Simulation summary

formula; space group; functional; calculated smallest direct gap [eV]; observed
LiCl; F-43m; rSCAN; 6.602; LiCl (Fm-3m): band gap 9.4 eV
HfSe2; Pnma; mBJ; 0.768; HfSe2 (1T, P-3m1): smallest direct gap 2.02 eV (reflectivity)
Li2LaScTe4; P2/m; mTASK; 1.949; -
SrNaP; P4/nmm, tetragonal; r2SCAN; 0.698; -